Computed values

LDA run on tetragonal manganese chromite (MnCr2O4) [I41md] finished: largest local spin magnetic moment μ_spin = 3.550 Bohr magnetons
RPBE run on rhombohedral copper antimony disulfide (CuSbS2) [R-3m] (remark: doubtful: it includes the strain energy of another functional's geometry) finished: enthalpy of formation = 0.01 eV/atom [experimental value: CuSbS2 (Pnma): formation enthalpy = -126.9 kJ/mol (powder, 298 K, EMF with a Cu+ solid electrolyte)]
r2SCAN+D3(BJ) run on monoclinic W4S3Se4Te [Cm], +1.6% uniaxial strain along [010] finished: directionally averaged hole effective mass (harmonic mean) = 0.804 m0, energy relative to the unstrained structure = 3.042 meV atom⁻¹, longitudinal stress in uniaxial tension (+) or compression (−) = 3.014 GPa
optB88-vdW run on monoclinic W2MoS3Se3 [Cm], -1.6% biaxial strain in the (001) plane finished: energy relative to the unstrained structure = 4.305 meV atom⁻¹, average of the two in-plane principal stresses (tension taken as positive) = -2.249 GPa
r2SCAN run on cubic neodymium monosulfide (NdS) [Fm-3m] (remark: without LO-TO splitting) finished: ω_max(Γ) = 253 cm^-1
MACE-MPA-0 (machine-learned potential) run on cubic palladium ditelluride (PdTe2) [Pa-3], at 4 GPa (remark: without LO-TO splitting) finished: ω_max(Γ) = 163 cm^-1
r2SCAN+D3(BJ) run on zinc-blende InAs [F-43m], -0.8% biaxial strain in the (001) plane finished: energy relative to the unstrained structure = 0.908 meV atom⁻¹, average of the two in-plane principal stresses (tension taken as positive) = -0.651 GPa
LDA run on rhombohedral MgCr4S8 [R3m], +4.5% uniaxial strain along [11-20], other dimensions held finished: net magnetic moment μ = 0.77 Bohr magnetons per atom
MACE-MPA-0 (machine-learned potential) run on RuCuAl4 [P4/mmm], +2% biaxial strain in the (001) plane finished: average volume per atom = 17.1 Å³/atom
SevenNet-0+D3(BJ) (machine-learned potential) run on willemite-II silicon nitride, at 15 GPa finished: average volume per atom = 9.1 Å³/atom [experimental value: Si3N4 (P63/m) at ambient pressure: volume = 10.39 Å³/atom (150 K, diffraction)]
GW (G0W0@PBE) run on ZrGeO4 [I-4m2], at 8 GPa finished: calculated bandgap = 5.27 eV
PBE run on rhombohedral Sc2RuBiO6 [R3], +0.75% biaxial strain in the (0001) plane finished: calculated bandgap = 0.00 eV
PBE run on orthorhombic ordered Zr0.5Ti0.5O2 [Cmmm] finished: cell parameter a = 6.708 angstrom, lattice constant b = 6.779 angstrom, lattice constant c = 3.133 angstrom, density = 4.734 g/cm3, average nearest-neighbor distance ⟨dNN⟩ = 2.006 angstrom, shortest Ti–neighbor distance in the first coordination shell = 1.977 angstrom [experimental value: Zr0.5Ti0.5O2 (orthorhombic, Pbcn): density = 5.06 g/cm³]
rVV10+SOC run on ThGa [R-3m] (remark: doubtful: it relaxed to a cell whose proportions differ from the given one's by over 8%) finished: DOS within ~0.2 eV of EF = 0.931 states/eV per atom, avg. Fermi velocity vF = 4.144 10⁵ m/s, relative total energy (Pnma phase taken as zero) = 258.7 meV atom⁻¹
r2SCAN run on orthorhombic CaCdF4 [Cmmm] finished: effective mass of electrons = 0.57 m0
r2SCAN+D3(BJ) run on trigonal NbWSSe3 [P3m1], +2% biaxial strain in the (0001) plane finished: DOS within ~0.2 eV of EF = 0.493 states/eV per atom, energy relative to the unstrained structure = 11.46 meV atom⁻¹, average of the two in-plane principal stresses (tension taken as positive) = 4.414 GPa